LaAg2Si2 (I4/mmm, #139)
functional: DFT-PBEsol
bulk resistivity at room temperature: 12.8 μΩ cm

TaBeB (I41md, #109)
functional: DFT-r2SCAN
bulk resistivity at room temperature: 10.4 μΩ cm

MgAg7 (P-6m2, #187)
functional: DFT-PBEsol
bulk resistivity at room temperature: 3.0 μΩ cm

BaRh2B2 (I4/mmm, #139)
functional: DFT-PBEsol
bulk resistivity at room temperature: 22.9 μΩ cm

LiNiGa2 (Fm-3m, #225)
functional: DFT-PBEsol
bulk resistivity at room temperature: 7.2 μΩ cm

C15 CaAl2 (Fd-3m)
functional: DFT-PBEsol
bulk resistivity at room temperature: 10.4 μΩ cm

NaAlSi (P4/nmm)
functional: DFT-r2SCAN
bulk resistivity at room temperature: 139.7 μΩ cm
lab value: resistivity = 19700 μΩ cm (tetragonal anti-PbFCl type, along c, 300 K, electrical transport)

NaLi2S (P-3m1, #164)
functional: DFT-PBEsol
bulk resistivity at room temperature: 39.0 μΩ cm

Li3Ca4RhN4 (Cmmm, #65)
functional: DFT-PBEsol
bulk resistivity at room temperature: 11.7 μΩ cm

LaCoSi3 (I4mm, #107)
functional: DFT-r2SCAN
bulk resistivity at room temperature: 27.9 μΩ cm

CsYHg4 (P6/mmm, #191)
functional: DFT-PBEsol
bulk resistivity at room temperature: 81.5 μΩ cm

SrTl3 (P63/mmc, #194)
functional: DFT-PBEsol
bulk resistivity at room temperature: 42.1 μΩ cm

Sc2TcAl (Fm-3m)
functional: DFT-r2SCAN
bulk resistivity at room temperature: 14.9 μΩ cm

ThNbGe (P4/nmm)
functional: DFT-r2SCAN
bulk resistivity at room temperature: 21.5 μΩ cm

perovskite CaPdH3 (Pm-3m)
functional: DFT-r2SCAN
bulk resistivity at room temperature: 4.3 μΩ cm

Zr2NSe (P63/mmc, #194)
functional: DFT-PBEsol
bulk resistivity at room temperature: 21.3 μΩ cm